We ran rVV10 on SrAu2PdGe (Imm2, No. 44) and found that its D(E) averaged from about 0.2 eV below to about 0.2 eV above E_F is 0.464 states/eV per atom.
When V6RhPd (Pm-3, No. 200) is calculated with SevenNet-0 (machine-learned potential), the bulk modulus B_0 is 217 GPa.
We ran r2SCAN on LaIrZn (P-6m2, No. 187) and found that its formation energy is -0.61 eV/atom.
When InScB2N4 (I-42m, No. 121) is calculated with r2SCAN+D3(BJ), the average electron effective mass is 0.61 m0.
We ran HSE06 on Y2Sc4In2PN (I4/mmm, No. 139) (remark: doubtful: the cell and its end members may not have kept one structure) and found that its YSc2InN–YSc2InP mixing energy (P4/mmm endmembers as reference) is -6.703 meV/atom.
When Cs2Li4BiSb (Pmm2, No. 25) is calculated with MACE-MPA-0 (machine-learned potential) (remark: without LO-TO splitting), the maximum zone-center phonon frequency (no LO-TO splitting) is 373 cm^-1.
When Rb2CuAuC4 (Pmmm, No. 47) is calculated with PBEsol, the ε_∞ (isotropic average) is 3.982 and the isotropically averaged refractive index n(λ → ∞) is 1.996.
When Ag3TiAl4 (P4/mmm) is calculated with HSE06, the D(E) averaged from about 0.2 eV below to about 0.2 eV above E_F is 0.293 states/eV per atom.
We ran r2SCAN on CsK2InCl4 (P2/m, No. 10) (remark: doubtful) and found that its harmonic mean of the directional hole effective masses is 2.803 m0.
When Mg4Te3O (P-43m, No. 215) is calculated with HSE06, the softest optical mode frequency at q = 0 (negative if unstable) is 57.95 cm^-1.
We ran HSEsol on WPd2 (Immm, No. 71) (+3% biaxial strain in the (001) plane) (remark: without LO-TO splitting) and found that its maximum zone-center phonon frequency (no LO-TO splitting) is 236 cm^-1.
When black phosphorus (P) is calculated with r2SCAN+rVV10, the atomic volume is 19.7 Å3/atom. Experimentally, P (Cmce) has a volume of 19.03 Å³/atom (293 K, diffraction).
When Na3HgF6 (R3, No. 146) (at 12 GPa) is calculated with PBEsol (remark: without LO-TO splitting), the maximum zone-center phonon frequency (no LO-TO splitting) is 468 cm^-1.
We ran r2SCAN on BaTeS2 (P4mm, No. 99) and found that its atomic volume is 28.6 Å3/atom.
We ran MS0 on NaGaGeO4 (I-4, No. 82) and found that its formation energy is -1.97 eV/atom.
We ran r2SCAN on Sc3AlN4 (Cmmm) (-1.5% biaxial strain in the (001) plane) and found that its strain energy is 8.138 meV/atom and its average of the two in-plane principal stresses (tension taken as positive) is -7.927 GPa.